Calculated properties

CHGNet 0.3.0 (machine-learned potential) predicts that hexagonal ZnCo (P-6m2) (+2.25% equibiaxial strain in (0001)) (remark: without LO-TO splitting) has a top optical phonon of 264 cm-1.
DFT (PBE) gives orthorhombic tantala (Cmmm) (+1% strain applied along the [010] axis) (remark: without LO-TO splitting) a top optical phonon of 817 cm-1.
DFT (PBE) gives trigonal AlGa2SbAs2 (P3m1) (-3% strain along the [11-20] axis, no transverse cell relaxation) (remark: without LO-TO splitting) a top optical phonon of 364 cm-1.
DFT (LDA) gives tetragonal potassium hydrogen difluoride (I4/mcm) (+2.4% equibiaxial strain in (110)) (remark: without LO-TO splitting) a top optical phonon of 1757 cm-1. Experiment gives unstrained KHF2 (I4/mcm) a highest zone-centre phonon of 1450 cm⁻¹ (infrared absorption between 90 and 293 K).
PET-MAD-S 1.6 (machine-learned potential) gives a sheet of indium monoselenide (biaxial in-plane strain ε = +3%) (remark: without LO-TO splitting) a top optical phonon of 218 cm-1.
DFT (PBEsol) predicts that rock-salt lanthanum monoselenide (Fm-3m) (remark: without LO-TO splitting) has a top optical phonon of 188 cm-1.
MACE-MPA-0 (machine-learned potential) gives orthorhombic GaLuGe (Imma) (remark: without LO-TO splitting) a top optical phonon of 232 cm-1.
MACE-MPA-0 (machine-learned potential) gives rhombohedral Pt4GeSi3 (R3m) (remark: without LO-TO splitting) a top optical phonon of 303 cm-1.